Relaxed structures from a DFT study of Ag on Al's site in AlF3 (R-3c)

They can include metastable forms and reference structures, such as a clean host or a free molecule. Learned potentials proposed many of the starting structures, and made any amorphous part.

A periodic cell (1 Ag, 15 Al and 48 F atoms, charge -2), relaxed in HSE06 with forces of up to 0.19 eV/Å left:
64
Lattice="-4.884 -8.4593 0 -9.768 0 0 -4.884 -2.8198 -8.323" pbc="T T T"
Ag -9.776 -11.272 -8.314
F -14.273 -9.89 -7.254
F -16.074 -8.072 -7.255
F -11.146 -8.149 -7.329
F -13.599 -7.421 -7.256
F -6.903 -5.583 -7.33
F -11.245 -3.19 -7.33
F -8.745 -7.216 -7.231
F -11.642 -5.738 -7.23
F -8.912 -3.971 -7.234
F -8.903 -9.616 -7.097
F -13.636 -4.391 -7.103
F -6.758 -2.903 -7.097
Al -14.649 -8.461 -6.251
Al -9.714 -8.427 -6.226
Al -12.204 -4.288 -6.229
Al -7.378 -4.203 -6.229
F -10.786 -9.56 -5.261
F -5.859 -4.565 -5.266
F -12.647 -2.793 -5.263
F -15.699 -9.471 -5.22
F -13.244 -8.865 -5.224
F -14.997 -7.041 -5.225
F -10.231 -7.028 -5.204
F -8.332 -5.347 -5.206
F -10.737 -4.545 -5.204
F -8.367 -8.665 -4.982
F -13.089 -5.332 -4.988
F -7.841 -2.919 -4.982
Al -14.651 -5.639 -4.165
Al -9.767 -5.64 -4.162
Al -12.207 -1.41 -4.162
Al -7.324 -1.411 -4.162
F -11.693 -8.365 -3.337
F -6.448 -5.945 -3.346
F -11.163 -2.611 -3.338
F -6.882 -8.487 -3.061
F -13.672 -6.712 -3.066
F -8.795 -6.735 -3.119
F -11.201 -5.935 -3.119
F -9.303 -4.253 -3.119
F -4.535 -4.238 -3.104
F -6.286 -2.417 -3.103
F -3.832 -1.808 -3.106
F -8.743 -1.72 -3.063
Al -12.16 -7.077 -2.096
Al -7.325 -6.991 -2.099
Al -9.813 -2.851 -2.097
Al -4.882 -2.82 -2.075
F -12.794 -8.366 -1.224
F -5.887 -6.885 -1.234
F -10.614 -1.66 -1.223
F -10.626 -7.315 -1.091
F -7.886 -5.545 -1.094
F -10.786 -4.061 -1.093
F -5.928 -3.861 -1.07
F -3.455 -3.206 -1.072
F -5.26 -1.39 -1.074
F -8.287 -8.088 -0.996
F -12.629 -5.693 -0.996
F -8.38 -3.136 -0.998
Al -12.208 -4.229 -0.001
Al -7.321 -4.231 -0.001
Al -4.882 -0.001 -0.002

A periodic cell (1 Ag, 15 Al and 48 F atoms, charge -4), relaxed in HSE06 with forces of up to 0.20 eV/Å left:
64
Lattice="-4.884 -8.4593 0 -9.768 0 0 -4.884 -2.8198 -8.323" pbc="T T T"
Ag -14.126 -3.774 -7.695
F -14.227 -9.741 -7.499
F -7.002 -5.547 -7.503
F -11.146 -8.174 -7.368
F -11.492 -5.776 -7.352
F -9.081 -9.728 -7.27
F -13.571 -7.341 -7.322
F -8.721 -7.302 -7.32
F -8.722 -3.933 -7.33
F -11.023 -3.101 -7.274
F -16.005 -7.954 -7.186
F -6.512 -2.933 -7.051
Al -12.273 -4.269 -6.383
Al -14.542 -8.469 -6.289
Al -9.696 -8.51 -6.32
Al -7.343 -4.049 -6.103
F -5.816 -5.075 -5.554
F -13.064 -8.806 -5.404
F -8.499 -2.616 -5.442
F -15.604 -9.536 -5.301
F -10.766 -4.621 -5.254
F -10.717 -9.559 -5.247
F -10.127 -7.082 -5.248
F -8.327 -5.291 -5.232
F -12.567 -2.795 -5.17
F -8.278 -8.731 -5.149
F -13.047 -5.455 -5.053
F -14.854 -7.258 -5.031
F -6.728 -3.336 -4.502
Al -7.324 -1.598 -4.321
Al -17.015 -9.866 -4.217
Al -14.596 -5.665 -4.234
Al -9.754 -5.654 -4.211
F -11.88 -8.31 -3.456
F -4.601 -4.083 -3.366
F -6.337 -5.939 -3.274
F -11.12 -2.566 -3.29
F -6.82 -8.465 -3.19
F -8.694 -6.711 -3.167
F -9.316 -4.252 -3.162
F -8.694 -1.777 -3.169
F -11.129 -5.986 -3.119
F -3.758 -1.723 -3.101
F -13.65 -6.478 -2.955
F -6.237 -1.99 -2.836
Al -12.177 -7.144 -2.136
Al -7.207 -7.041 -2.103
Al -9.747 -2.805 -2.125
Al -4.846 -2.795 -2.15
F -13.032 -8.274 -1.269
F -3.404 -3.394 -1.271
F -10.41 -1.508 -1.277
F -10.63 -7.565 -1.236
F -5.847 -7.194 -1.163
F -5.867 -3.944 -1.204
F -8.246 -8.129 -1.093
F -7.774 -5.601 -1.106
F -10.703 -3.975 -1.097
F -8.273 -3.196 -1.133
F -12.392 -5.753 -0.935
F -5.063 -1.538 -0.921
Al -7.249 -4.232 -0.059
Al -12.152 -4.219 -0.032
Al -4.776 -0.024 -0.026

A periodic cell (1 Ag, 15 Al and 48 F atoms, charge -3, net moment 1 μB), relaxed in HSE06 with forces of up to 0.19 eV/Å left:
64
Lattice="-4.884 -8.4593 0 -9.768 0 0 -4.884 -2.8198 -8.323" pbc="T T T"
Ag -14.115 -3.597 -7.713
F -14.258 -9.763 -7.489
F -7.018 -5.556 -7.484
F -11.15 -8.115 -7.343
F -13.589 -7.338 -7.322
F -8.73 -7.328 -7.323
F -11.651 -5.684 -7.349
F -8.75 -3.933 -7.316
F -11.088 -3.145 -7.309
F -9.096 -9.759 -7.24
F -16.018 -7.969 -7.191
F -6.486 -2.965 -7.069
Al -14.556 -8.479 -6.288
Al -9.701 -8.506 -6.305
Al -12.143 -4.248 -6.297
Al -7.352 -4.051 -6.107
F -5.728 -5.02 -5.621
F -13.082 -8.806 -5.396
F -8.494 -2.619 -5.448
F -15.618 -9.551 -5.3
F -10.728 -9.559 -5.25
F -10.121 -7.071 -5.245
F -13.067 -5.366 -5.163
F -8.297 -5.31 -5.222
F -10.718 -4.613 -5.238
F -12.569 -2.816 -5.224
F -8.28 -8.743 -5.147
F -14.864 -7.236 -5.057
F -6.724 -3.363 -4.503
Al -7.334 -1.607 -4.316
Al -17.018 -9.865 -4.21
Al -14.606 -5.656 -4.248
Al -9.708 -5.678 -4.181
F -11.888 -8.332 -3.443
F -4.59 -4.098 -3.362
F -6.332 -5.942 -3.294
F -11.141 -2.579 -3.285
F -6.804 -8.478 -3.178
F -8.675 -6.739 -3.155
F -8.71 -1.791 -3.167
F -11.118 -5.995 -3.133
F -9.298 -4.265 -3.144
F -3.767 -1.744 -3.128
F -13.608 -6.481 -3.024
F -6.25 -2.013 -2.837
Al -12.171 -7.15 -2.138
Al -7.185 -7.049 -2.099
Al -9.758 -2.823 -2.129
Al -4.851 -2.802 -2.149
F -3.412 -3.396 -1.267
F -13.007 -8.286 -1.231
F -10.625 -7.565 -1.238
F -5.816 -7.177 -1.165
F -5.88 -3.92 -1.166
F -10.366 -1.534 -1.225
F -8.224 -8.132 -1.08
F -7.771 -5.603 -1.111
F -10.714 -3.989 -1.099
F -8.301 -3.162 -1.079
F -12.411 -5.765 -0.949
F -5.067 -1.534 -0.927
Al -7.273 -4.245 -0.066
Al -12.162 -4.229 -0.034
Al -4.767 -0.026 -0.043

A periodic cell (1 Ag, 15 Al and 48 F atoms, charge -4), relaxed in HSE06 with forces of up to 0.18 eV/Å left:
64
Lattice="-4.884 -8.4593 0 -9.768 0 0 -4.884 -2.8198 -8.323" pbc="T T T"
F -15.999 -8.186 -7.347
F -11.173 -8.169 -7.266
F -6.843 -5.704 -7.281
F -8.831 -4.045 -7.283
F -11.198 -3.261 -7.292
F -14.233 -10.019 -7.236
F -13.537 -7.546 -7.208
F -11.855 -5.754 -7.212
F -13.698 -4.06 -7.15
F -9.021 -9.819 -7.11
F -8.569 -7.413 -7.129
F -6.521 -3.096 -7.14
Al -14.621 -8.547 -6.278
Al -9.716 -8.533 -6.261
Al -12.304 -4.308 -6.279
Al -7.301 -4.265 -6.26
F -15.752 -9.537 -5.28
F -10.883 -9.544 -5.344
F -15.018 -7.116 -5.27
F -10.163 -7.088 -5.212
F -8.33 -5.351 -5.219
F -10.787 -4.654 -5.201
F -5.858 -4.622 -5.206
F -12.609 -2.888 -5.187
F -13.313 -8.948 -5.126
F -13.185 -5.361 -5.07
F -7.816 -2.94 -5.07
F -8.459 -8.861 -4.982
Al -14.67 -5.735 -4.154
Al -7.286 -1.476 -4.172
Al -9.742 -5.693 -4.145
Al -12.229 -1.515 -4.114
F -6.434 -6.095 -3.398
F -11.692 -8.446 -3.274
F -11.055 -2.604 -3.303
F -6.029 -2.343 -3.34
F -6.931 -8.579 -3.155
F -13.598 -6.813 -3.168
F -8.76 -6.765 -3.114
F -11.186 -6.028 -3.107
F -9.312 -4.289 -3.106
F -4.489 -4.405 -3.009
F -3.761 -1.995 -3.01
F -8.589 -1.854 -2.996
Al -12.18 -7.158 -2.071
Al -7.225 -7.092 -1.986
F -6.696 -3.969 -1.967
Al -5.012 -3.037 -1.96
Al -9.769 -2.86 -2.015
F -12.919 -8.349 -1.142
F -8.422 -8.272 -1.081
F -10.772 -4.096 -1.112
F -3.301 -3.227 -1.091
F -10.46 -1.613 -1.147
F -5.388 -1.47 -1.104
F -10.69 -7.39 -1.042
F -12.622 -5.731 -1.025
F -8.019 -5.687 -0.981
F -8.514 -3.175 -0.796
Ag -5.335 -7.549 -0.655
F -5.355 -3.754 -0.331
Al -7.192 -4.285 -0.168
Al -12.165 -4.285 -0.017
Al -4.898 -0.113 -0.021

The host's own cell (AlF3), relaxed in DD-RSH-CAM with the lattice held:
{"group": "R-3c", "cell": {"a": 4.884, "c": 12.484}, "sites": [["Al", "6b", 0, 0, 0], ["F", "18e", 0, 0.444, 0.25]]}

A periodic cell (1 Ag, 15 Al and 48 F atoms, charge +2), relaxed in DD-RSH-CAM:
64
Lattice="-4.884 -8.4593 0 -9.768 0 0 -4.884 -2.8198 -8.323" pbc="T T T"
F -11.052 -8.06 -7.363
F -7.028 -5.543 -7.362
F -11.219 -3.317 -7.364
F -14.454 -9.885 -7.282
F -9.176 -9.925 -7.268
F -15.982 -7.918 -7.282
F -13.515 -7.577 -7.284
F -13.77 -4.004 -7.271
F -6.345 -2.989 -7.268
F -8.662 -7.496 -7.21
F -11.926 -5.669 -7.208
F -8.71 -3.754 -7.209
Al -14.65 -8.459 -6.242
Al -9.795 -8.349 -6.163
Al -12.099 -4.26 -6.164
Al -7.404 -4.309 -6.164
F -10.863 -9.434 -5.284
F -5.931 -4.693 -5.284
F -12.502 -2.791 -5.285
F -15.78 -9.348 -5.202
F -13.314 -8.994 -5.204
F -14.854 -7.035 -5.205
F -10.212 -6.993 -5.189
F -8.37 -5.348 -5.189
F -10.716 -4.576 -5.19
F -8.466 -8.876 -5.136
F -13.219 -5.145 -5.136
F -7.612 -2.895 -5.136
Al -14.65 -5.64 -4.163
Al -9.766 -5.639 -4.163
Al -12.208 -1.41 -4.163
Al -7.324 -1.41 -4.163
F -11.919 -8.384 -3.189
F -6.312 -6.134 -3.189
F -11.066 -2.403 -3.189
F -8.816 -6.703 -3.136
F -11.162 -5.931 -3.137
F -9.32 -4.285 -3.136
F -4.678 -4.245 -3.121
F -6.218 -2.286 -3.122
F -3.752 -1.931 -3.123
F -7.03 -8.488 -3.04
F -13.6 -6.586 -3.041
F -8.668 -1.845 -3.041
Al -12.127 -6.97 -2.161
Al -7.434 -7.019 -2.161
Al -9.737 -2.93 -2.161
Al -4.882 -2.82 -2.083
F -13.185 -8.292 -1.057
F -10.822 -7.525 -1.116
F -5.762 -7.275 -1.054
F -7.606 -5.61 -1.117
F -10.87 -3.783 -1.115
F -10.355 -1.354 -1.057
F -8.312 -7.962 -0.961
F -12.504 -5.736 -0.963
F -6.016 -3.702 -1.041
F -3.549 -3.362 -1.043
F -8.48 -3.219 -0.963
F -5.077 -1.395 -1.043
Al -12.208 -4.23 -0.001
Al -7.324 -4.23 -0.001
Ag -9.765 -0.001 -0.002
Al -4.882 0 -0.001

A periodic cell (1 Ag, 15 Al and 48 F atoms, charge +1, net moment 1 μB), relaxed in DD-RSH-CAM with forces of up to 0.62 eV/Å left:
64
Lattice="-4.884 -8.4593 0 -9.768 0 0 -4.884 -2.8198 -8.323" pbc="T T T"
F -6.995 -5.557 -7.368
F -11.192 -3.31 -7.353
F -14.426 -9.888 -7.284
F -11.069 -8.037 -7.347
F -15.994 -7.949 -7.28
F -13.532 -7.565 -7.288
F -6.346 -3.07 -7.259
F -9.22 -9.785 -7.176
F -8.656 -7.419 -7.209
F -11.916 -5.671 -7.229
F -13.679 -3.973 -7.241
F -8.708 -3.773 -7.237
Al -14.648 -8.464 -6.247
Al -9.755 -8.391 -6.196
Al -12.143 -4.254 -6.195
Al -7.376 -4.29 -6.198
F -5.925 -4.693 -5.277
F -12.52 -2.784 -5.292
F -15.762 -9.367 -5.21
F -10.858 -9.419 -5.248
F -13.305 -8.976 -5.211
F -14.87 -7.041 -5.213
F -10.164 -7.013 -5.198
F -8.373 -5.3 -5.204
F -10.762 -4.61 -5.198
F -7.606 -2.881 -5.161
F -8.431 -8.831 -5.09
F -13.223 -5.167 -5.132
Al -14.647 -5.644 -4.167
Al -9.764 -5.644 -4.167
Al -12.206 -1.414 -4.168
Al -7.322 -1.415 -4.168
F -11.921 -8.408 -3.173
F -6.305 -6.121 -3.204
F -11.097 -2.458 -3.246
F -8.766 -6.679 -3.137
F -13.602 -6.595 -3.058
F -11.154 -5.989 -3.131
F -9.364 -4.276 -3.137
F -4.657 -4.247 -3.123
F -6.223 -2.312 -3.124
F -8.67 -1.87 -3.086
F -3.766 -1.922 -3.125
F -7.008 -8.505 -3.043
Al -12.152 -6.999 -2.137
Al -7.383 -7.035 -2.14
Al -9.773 -2.898 -2.14
Al -4.879 -2.824 -2.088
F -10.307 -1.503 -1.159
F -13.18 -8.221 -1.075
F -10.82 -7.516 -1.097
F -5.847 -7.313 -1.096
F -7.612 -5.617 -1.106
F -10.871 -3.869 -1.126
F -3.533 -3.339 -1.055
F -5.102 -1.4 -1.051
F -8.336 -7.978 -0.983
F -12.532 -5.732 -0.967
F -5.996 -3.723 -1.047
F -8.458 -3.251 -0.988
Ag -4.888 -8.458 -0.009
Al -12.206 -4.234 -0.006
Al -7.322 -4.234 -0.006
Al -4.879 -0.005 -0.006

A periodic cell (1 Ag, 15 Al and 48 F atoms, net moment 2 μB), relaxed in DD-RSH-CAM:
64
Lattice="-4.884 -8.4593 0 -9.768 0 0 -4.884 -2.8198 -8.323" pbc="T T T"
F -14.403 -9.879 -7.274
F -16.003 -7.965 -7.275
F -11.091 -8.047 -7.337
F -13.546 -7.537 -7.277
F -7.019 -5.584 -7.337
F -11.189 -3.29 -7.339
F -9.245 -9.773 -7.165
F -8.671 -7.418 -7.222
F -11.854 -5.701 -7.22
F -13.605 -4.024 -7.165
F -8.774 -3.802 -7.221
F -6.447 -3.123 -7.165
Al -14.65 -8.459 -6.243
Al -9.757 -8.409 -6.204
Al -12.168 -4.263 -6.204
Al -7.372 -4.247 -6.203
F -10.859 -9.439 -5.252
F -5.929 -4.687 -5.253
F -12.508 -2.792 -5.254
F -15.755 -9.373 -5.207
F -13.304 -8.959 -5.209
F -14.888 -7.043 -5.21
F -10.139 -7.024 -5.195
F -8.379 -5.271 -5.194
F -10.778 -4.623 -5.195
F -8.424 -8.833 -5.094
F -13.202 -5.202 -5.092
F -7.67 -2.881 -5.094
Al -14.65 -5.64 -4.163
Al -9.766 -5.64 -4.163
Al -12.208 -1.41 -4.163
Al -7.324 -1.41 -4.163
F -11.861 -8.398 -3.231
F -6.33 -6.077 -3.233
F -11.107 -2.446 -3.231
F -7.024 -8.488 -3.071
F -8.754 -6.656 -3.13
F -13.603 -6.592 -3.073
F -11.153 -6.008 -3.131
F -9.392 -4.255 -3.13
F -4.644 -4.236 -3.115
F -6.228 -2.32 -3.116
F -3.777 -1.906 -3.118
F -8.673 -1.84 -3.073
Al -12.159 -7.031 -2.122
Al -7.364 -7.016 -2.122
Al -9.775 -2.871 -2.122
Al -4.882 -2.82 -2.082
F -13.085 -8.156 -1.161
F -5.926 -7.255 -1.161
F -10.286 -1.506 -1.161
F -10.757 -7.478 -1.105
F -7.678 -5.578 -1.106
F -10.861 -3.862 -1.104
F -3.529 -3.314 -1.051
F -5.128 -1.4 -1.051
F -8.343 -7.989 -0.987
F -12.512 -5.695 -0.989
F -5.985 -3.742 -1.048
F -8.44 -3.232 -0.988
Al -12.208 -4.23 -0.001
Al -7.324 -4.23 -0.001
Ag -9.766 0.001 0
Al -4.882 0 -0.001

A periodic cell (1 Ag, 15 Al and 48 F atoms, charge -1, net moment 1 μB), relaxed in DD-RSH-CAM with forces of up to 0.14 eV/Å left:
64
Lattice="-4.884 -8.4593 0 -9.768 0 0 -4.884 -2.8198 -8.323" pbc="T T T"
F -11.077 -8.055 -7.355
F -6.986 -5.577 -7.364
F -14.403 -9.886 -7.272
F -16.008 -7.968 -7.269
F -13.54 -7.545 -7.274
F -11.183 -3.299 -7.35
F -8.668 -7.318 -7.197
F -11.813 -5.728 -7.207
F -8.786 -3.819 -7.226
F -9.074 -9.656 -7.068
F -13.593 -4.133 -7.126
F -6.493 -3.087 -7.134
Al -14.651 -8.463 -6.25
Al -9.725 -8.398 -6.2
Al -12.184 -4.268 -6.211
Al -7.353 -4.24 -6.225
F -10.861 -9.433 -5.254
F -5.911 -4.688 -5.263
F -12.528 -2.775 -5.278
F -15.763 -9.363 -5.221
F -13.311 -8.972 -5.217
F -14.875 -7.043 -5.225
F -10.169 -7.012 -5.201
F -8.373 -5.281 -5.214
F -10.772 -4.611 -5.199
F -7.68 -2.902 -5.067
F -8.429 -8.756 -4.987
F -13.163 -5.217 -5.036
Al -14.648 -5.644 -4.167
Al -9.765 -5.643 -4.167
Al -12.206 -1.414 -4.167
Al -7.322 -1.413 -4.167
F -11.847 -8.384 -3.269
F -6.366 -6.07 -3.298
F -11.1 -2.531 -3.346
F -7.001 -8.512 -3.055
F -8.758 -6.676 -3.135
F -13.618 -6.598 -3.071
F -11.158 -6.006 -3.119
F -9.361 -4.275 -3.133
F -4.654 -4.244 -3.11
F -6.217 -2.316 -3.118
F -8.668 -1.855 -3.082
F -3.765 -1.925 -3.113
Al -12.177 -7.049 -2.108
Al -7.346 -7.019 -2.124
Al -9.803 -2.888 -2.134
Al -4.878 -2.825 -2.084
F -10.456 -1.633 -1.265
F -13.037 -8.2 -1.2
F -5.937 -7.155 -1.208
F -10.742 -7.467 -1.109
F -7.715 -5.559 -1.126
F -10.861 -3.969 -1.138
F -5.988 -3.743 -1.061
F -3.521 -3.319 -1.065
F -5.124 -1.401 -1.063
F -8.345 -7.988 -0.983
F -12.544 -5.71 -0.971
F -8.451 -3.234 -0.98
Al -12.206 -4.234 -0.006
Al -7.322 -4.233 -0.005
Ag -9.761 -0.007 -0.008
Al -4.881 -0.004 -0.006

A periodic cell (1 Ag, 15 Al and 48 F atoms, charge -2), relaxed in DD-RSH-CAM:
64
Lattice="-4.884 -8.4593 0 -9.768 0 0 -4.884 -2.8198 -8.323" pbc="T T T"
Ag -9.773 -11.274 -8.317
F -11.078 -8.076 -7.363
F -7.002 -5.56 -7.363
F -11.217 -3.287 -7.365
F -14.413 -9.889 -7.256
F -16.006 -7.952 -7.257
F -13.533 -7.542 -7.259
F -8.676 -7.295 -7.199
F -11.746 -5.757 -7.196
F -8.878 -3.87 -7.198
F -13.609 -4.32 -7.055
F -8.979 -9.628 -7.049
F -6.709 -2.965 -7.05
Al -14.649 -8.46 -6.249
Al -9.725 -8.419 -6.211
Al -12.193 -4.284 -6.213
Al -7.38 -4.215 -6.211
F -10.859 -9.473 -5.277
F -5.899 -4.67 -5.281
F -12.535 -2.774 -5.28
F -15.774 -9.344 -5.222
F -13.318 -8.992 -5.225
F -14.852 -7.04 -5.227
F -10.166 -7.02 -5.202
F -8.37 -5.297 -5.202
F -10.761 -4.603 -5.202
F -13.121 -5.224 -4.951
F -8.445 -8.749 -4.949
F -7.732 -2.943 -4.948
Al -14.651 -5.639 -4.164
Al -9.766 -5.64 -4.162
Al -12.207 -1.41 -4.162
Al -7.324 -1.411 -4.162
F -11.801 -8.339 -3.373
F -6.415 -6.053 -3.38
F -11.086 -2.529 -3.372
F -8.771 -6.677 -3.122
F -11.162 -5.984 -3.122
F -9.367 -4.259 -3.122
F -4.68 -4.239 -3.101
F -6.213 -2.289 -3.101
F -3.757 -1.936 -3.105
F -6.996 -8.506 -3.045
F -13.632 -6.606 -3.05
F -8.671 -1.808 -3.047
Al -12.156 -7.064 -2.113
Al -7.337 -6.996 -2.115
Al -9.804 -2.859 -2.112
Al -4.881 -2.82 -2.077
F -12.839 -8.306 -1.274
F -5.916 -6.959 -1.281
F -10.541 -1.647 -1.272
F -10.659 -7.415 -1.127
F -7.782 -5.525 -1.128
F -10.854 -3.981 -1.125
F -5.996 -3.74 -1.066
F -3.524 -3.326 -1.07
F -5.119 -1.392 -1.071
F -8.315 -7.992 -0.961
F -12.529 -5.716 -0.963
F -8.45 -3.208 -0.963
Al -12.208 -4.229 -0.001
Al -7.322 -4.231 -0.001
Al -4.882 -0.001 -0.002

A periodic cell (1 Ag, 15 Al and 48 F atoms, charge -3, net moment 1 μB), relaxed in DD-RSH-CAM with forces of up to 0.16 eV/Å left:
64
Lattice="-4.884 -8.4593 0 -9.768 0 0 -4.884 -2.8198 -8.323" pbc="T T T"
Ag -14.125 -3.561 -7.741
F -7.046 -5.589 -7.498
F -14.341 -9.806 -7.442
F -11.081 -8.03 -7.359
F -13.528 -7.456 -7.341
F -8.646 -7.411 -7.284
F -11.751 -5.696 -7.326
F -8.697 -3.87 -7.329
F -11.042 -3.263 -7.321
F -9.185 -9.758 -7.22
F -15.95 -7.934 -7.244
F -6.47 -2.994 -7.003
Al -14.557 -8.472 -6.294
Al -9.7 -8.496 -6.293
Al -12.14 -4.256 -6.291
Al -7.384 -4.002 -6.053
F -5.845 -5.02 -5.538
F -13.152 -8.839 -5.352
F -8.479 -2.612 -5.443
F -10.801 -9.48 -5.276
F -15.656 -9.443 -5.292
F -10.033 -7.072 -5.239
F -13.141 -5.256 -5.166
F -8.342 -5.224 -5.201
F -10.764 -4.697 -5.232
F -12.447 -2.813 -5.249
F -8.342 -8.85 -5.126
F -14.798 -7.172 -5.13
F -6.73 -3.28 -4.493
Al -14.621 -5.647 -4.25
Al -7.319 -1.584 -4.298
Al -17.003 -9.874 -4.214
Al -9.711 -5.685 -4.18
F -11.949 -8.349 -3.411
F -6.291 -6.028 -3.294
F -4.679 -4.132 -3.312
F -11.047 -2.504 -3.333
F -6.909 -8.486 -3.178
F -8.645 -6.672 -3.159
F -13.558 -6.434 -3.074
F -11.077 -6.078 -3.143
F -9.37 -4.286 -3.146
F -8.609 -1.896 -3.131
F -3.672 -1.883 -3.127
F -6.127 -1.952 -2.882
Al -12.172 -7.135 -2.15
Al -7.199 -7.054 -2.113
Al -9.747 -2.846 -2.144
Al -4.831 -2.805 -2.141
F -10.29 -1.544 -1.271
F -13.064 -8.184 -1.244
F -10.679 -7.625 -1.212
F -5.858 -7.262 -1.195
F -5.935 -3.802 -1.151
F -3.482 -3.475 -1.224
F -8.283 -8.032 -1.079
F -7.666 -5.593 -1.13
F -10.78 -3.928 -1.149
F -8.361 -3.252 -1.061
F -12.348 -5.753 -0.973
F -4.959 -1.514 -0.96
Al -7.268 -4.246 -0.066
Al -12.152 -4.235 -0.037
Al -4.769 -0.03 -0.046

A periodic cell (1 Ag, 15 Al and 48 F atoms, charge -4), relaxed in DD-RSH-CAM with forces of up to 0.15 eV/Å left:
64
Lattice="-4.884 -8.4593 0 -9.768 0 0 -4.884 -2.8198 -8.323" pbc="T T T"
Ag -14.135 -3.708 -7.72
F -14.286 -9.783 -7.46
F -7.015 -5.601 -7.516
F -11.08 -8.102 -7.39
F -8.632 -3.864 -7.357
F -15.935 -7.942 -7.261
F -13.505 -7.454 -7.329
F -8.639 -7.392 -7.287
F -11.577 -5.792 -7.332
F -10.955 -3.223 -7.266
F -9.156 -9.733 -7.248
F -6.484 -2.939 -6.975
Al -12.268 -4.265 -6.376
Al -14.546 -8.47 -6.302
Al -9.695 -8.504 -6.312
Al -7.375 -3.97 -6.037
F -5.902 -5.02 -5.484
F -8.498 -2.631 -5.423
F -10.795 -9.455 -5.265
F -15.656 -9.428 -5.308
F -13.151 -8.855 -5.347
F -10.04 -7.075 -5.253
F -8.369 -5.201 -5.224
F -10.805 -4.703 -5.24
F -12.445 -2.803 -5.18
F -8.344 -8.834 -5.125
F -14.811 -7.181 -5.132
F -13.106 -5.345 -5.042
F -6.725 -3.245 -4.476
Al -7.308 -1.557 -4.288
Al -17.002 -9.876 -4.22
Al -9.753 -5.656 -4.215
Al -14.618 -5.647 -4.244
F -11.945 -8.332 -3.429
F -6.297 -6.021 -3.278
F -4.681 -4.111 -3.319
F -11.023 -2.478 -3.332
F -6.918 -8.467 -3.199
F -8.659 -6.646 -3.186
F -9.386 -4.27 -3.162
F -11.089 -6.08 -3.134
F -8.594 -1.877 -3.126
F -3.664 -1.853 -3.09
F -13.61 -6.453 -3.017
F -6.119 -1.919 -2.868
Al -12.189 -7.134 -2.144
Al -7.224 -7.044 -2.123
Al -9.737 -2.832 -2.139
Al -4.829 -2.798 -2.137
F -13.101 -8.189 -1.291
F -10.337 -1.536 -1.302
F -10.7 -7.632 -1.197
F -5.9 -7.278 -1.192
F -10.774 -3.933 -1.161
F -5.926 -3.837 -1.196
F -3.474 -3.472 -1.227
F -8.316 -8.037 -1.116
F -7.681 -5.598 -1.125
F -8.345 -3.287 -1.101
F -12.351 -5.749 -0.97
F -4.963 -1.532 -0.931
Al -7.245 -4.239 -0.063
Al -12.142 -4.234 -0.044
Al -4.77 -0.034 -0.027

A periodic cell (1 Ag, 15 Al and 48 F atoms, charge -4), relaxed in DD-RSH-CAM with forces of up to 0.19 eV/Å left:
64
Lattice="-4.884 -8.4593 0 -9.768 0 0 -4.884 -2.8198 -8.323" pbc="T T T"
F -15.954 -8.066 -7.337
F -11.112 -8.121 -7.29
F -6.972 -5.696 -7.312
F -8.79 -3.944 -7.267
F -11.155 -3.387 -7.329
F -14.384 -10.01 -7.229
F -13.491 -7.666 -7.196
F -8.577 -7.49 -7.176
F -11.961 -5.801 -7.159
F -9.116 -9.834 -7.076
F -13.632 -4.008 -7.126
F -6.465 -3.166 -7.112
Al -14.632 -8.543 -6.262
Al -12.277 -4.322 -6.261
Al -7.307 -4.275 -6.253
Al -9.734 -8.535 -6.247
F -10.952 -9.466 -5.336
F -15.827 -9.409 -5.272
F -14.888 -7.108 -5.254
F -10.079 -7.095 -5.204
F -8.368 -5.298 -5.22
F -10.808 -4.73 -5.195
F -5.895 -4.72 -5.238
F -12.468 -2.876 -5.213
F -13.39 -9.076 -5.115
F -7.714 -2.958 -5.055
F -8.516 -8.942 -4.983
F -13.213 -5.261 -5.038
Al -14.663 -5.722 -4.154
Al -7.291 -1.487 -4.165
Al -9.732 -5.701 -4.146
Al -12.237 -1.511 -4.118
F -6.394 -6.141 -3.417
F -11.794 -8.439 -3.302
F -10.999 -2.5 -3.307
F -6.005 -2.256 -3.312
F -7.073 -8.581 -3.14
F -13.556 -6.708 -3.149
F -8.716 -6.689 -3.11
F -11.133 -6.096 -3.112
F -9.39 -4.293 -3.115
F -4.582 -4.386 -3.028
F -3.714 -2.103 -3.045
F -8.534 -1.944 -2.985
Al -12.172 -7.156 -2.091
Al -7.212 -7.076 -1.993
F -6.666 -3.905 -1.958
Al -5.036 -3.029 -1.965
Al -9.753 -2.879 -2.029
F -12.941 -8.309 -1.184
F -10.36 -1.627 -1.152
F -10.726 -7.467 -1.065
F -10.836 -4.024 -1.14
F -3.385 -3.346 -1.107
F -5.245 -1.443 -1.138
F -8.449 -8.142 -1.039
F -12.532 -5.758 -1.013
F -7.919 -5.649 -0.997
F -8.538 -3.273 -0.802
Ag -5.344 -7.648 -0.641
F -5.434 -3.621 -0.292
Al -7.176 -4.265 -0.155
Al -12.18 -4.297 -0.027
Al -4.897 -0.104 -0.023
